LDA+SOC gives CePt2Al3 (space group P6/mmm, #191) (at the lattice parameters of CeNi2Al3) an average DOS within approximately ±0.2 eV of the Fermi level of 0.915 states/eV per atom.
HSE06 gives Eu2SiN2O2 (space group P-3m1, #164) (at the lattice parameters of Eu2CN2O2) a maximum site-projected spin moment of 5.903 Bohr magnetons.
r2SCAN gives Sr2Ca2MgCdP4 (space group Cm, #8) (uniaxially strained by -1% along [100]) a unit-cell edge length a of 16.53 Å, a lattice constant b of 4.282 Å, a c-axis lattice parameter of 7.049 Å, a ρ of 3.435 g/cm³, a ⟨dNN⟩ of 2.741 Å and a shortest Sr–X distance (X in the first shell) of 3.033 Å.
r2SCAN gives CuBi2O6 (space group C2, #5) a ρ of 8.263 g/cm³, a ⟨dNN⟩ of 1.983 Å, a unit-cell edge length a of 10.95 Å, a lattice constant b of 4.014 Å, a c-axis lattice parameter of 5.707 Å and a cell angle beta (conventional cell) of 112.3 deg.
r²SCAN+D3(BJ) gives C4H5N3O2 (space group P1, #1) (under 4 GPa pressure) a hole effective mass (harmonic mean over directions) of 1.518 m_e.
HSE06 gives CoS2O7 (space group P-1, #2) a maximum site-projected spin moment of 2.767 Bohr magnetons.
r2SCAN predicts that tetragonal rutile VO2 (uniaxially strained by -1.5% along [110]) has an average DOS within approximately ±0.2 eV of the Fermi level of 0.459 states/eV per atom, a spin polarisation near the Fermi level of 100 %, a maximum site-projected spin moment of 0.969 Bohr magnetons, an energy relative to the unstrained structure of 3.366 meV/atom and a uniaxial stress σ (positive in tension) of -7.529 GPa.
MACE-MPA-0+D3(BJ) (machine-learned potential) predicts that Cu2TeBr6 (space group R-3) has a lowest optical-branch frequency at the BZ center (negative for an imaginary mode) of 40.00 cm-1.
PBEsol gives MnNiGe4 (space group P4/mmm, #123) a formation enthalpy of -0.11 eV per atom.
r2SCAN predicts that Ba2YLuAu2Te6 (space group C2/m) has a calculated energy gap of 0.80 eV.
PBEsol predicts that γ-TiCu (space group P4/nmm) (+2.25% shear strain between [110] and [001]) has a calculated energy gap of 0.00 eV.
MACE-MPA-0 (machine-learned potential) gives SrTe3 (space group P-421m, #113) a polycrystalline shear modulus in the Voigt-Reuss-Hill approximation of 9.33 GPa, a Young's modulus E in the Hill approximation of 25.40 GPa, a single-crystal elastic constant C11 of 41.56 GPa, a single-crystal elastic constant C12 of 33.83 GPa, a single-crystal elastic constant C13 of 19.54 GPa and a single-crystal elastic constant C33 of 45.74 GPa.
PBEsol gives TaNbCo4 (space group P-6m2) a calculated energy gap of 0.00 eV.
CHGNet 0.3.0 (machine-learned potential) gives ZrNi2Si2 (space group I4/mmm, #139) a cell volume per atom of 13.8 Å³/atom. In the lab, it shows a volume of 13.61 Å³/atom (diffraction).
r2SCAN gives Hf2CrPt (space group P4/mmm, #123) a unit-cell edge length a of 3.285 Å, a c-axis lattice parameter of 6.403 Å, a ρ of 14.52 g/cm³ and a ⟨dNN⟩ of 2.807 Å.
PBEsol predicts that Ge5S2SeTe2 (space group I4mm, #107) (remark: doubtful) has an optical absorption threshold at 10 per micron of 0.642 eV.